{"compound": "A15 IrNb3", "method": "r²SCAN+D4", "longitudinal sound velocity [km/s]": 5.79, "transverse sound velocity [km/s]": 3.12, "TD [K]": 400, "measured": "Debye temperature = 377 K (calorimetric, specific heat)"}
{"compound": "Th3Si2", "space_group": "P4/mbm", "method": "HSE06+D3", "total magnetic moment per atom [Bohr magnetons per atom]": 0.0}
{"compound": "layered lithium cobalt dioxide", "system": "on the r2SCAN+U structure", "method": "G0W0 and the Bethe-Salpeter equation, for the lowest exciton, which may be dark or indirect", "calculated Eg^opt [eV]": 1.50}
{"compound": "Ca12Al14O33", "space_group": "I-4", "method": "r²SCAN0", "remark": "without LO-TO splitting", "highest Γ-point phonon frequency [cm-1]": 956}
{"compound": "BaGd2O5Zn", "space_group": "Pnma, No. 62", "method": "DFT-PBE", "μ_spin(Gd) [Bohr magnetons]": 6.80}
{"compound": "tetragonal Fe2B", "space_group": "I4/mcm", "method": "HSEsol", "total magnetic moment per atom [Bohr magnetons per atom]": 1.7, "measured": "saturation moment per atom = 1.28 μB (Al2Cu type, bulk magnetic measurements)"}
{"compound": "CsGdTe3Zn", "space_group": "Cmcm, No. 63", "method": "HSE06+D3", "calculated energy gap [eV]": 2.0, "measured": "band gap = 2.12 eV (orthorhombic, approximate)"}
{"compound": "Al2Mg3O12Si3", "space_group": "Ia-3d, No. 230", "method": "DFT-PBEsol", "remark": "without LO-TO splitting", "highest Γ-point phonon frequency [cm-1]": 1038}
{"compound": "CSTi2", "space_group": "P63/mmc, No. 194", "method": "r²SCAN+rVV10", "second-order elastic constant C33 [GPa]": 384, "second-order elastic constant C44 [GPa]": 169, "second-order elastic constant C66 [GPa]": 127}
{"compound": "monoammonium arsenate", "space_group": "I-42d, No. 122", "method": "LAK", "lattice parameter a [Å]": 7.623, "cell parameter along the c axis [Å]": 7.614, "measured": "a = 7.679, c = 7.715 Å (tetragonal, paraelectric, 216 K)"}
{"compound": "Li2O", "space_group": "Fm-3m", "method": "revPBE+D3", "volume [A^3/atom]": 7, "measured": "volume = 8.18 Å³/atom (diffraction)"}
{"compound": "wurtzite aluminium nitride", "method": "BEEF-vdW", "bulk modulus [GPa]": 193, "measured": "bulk modulus = 210 GPa (wurtzite, derived from measured elastic constants)"}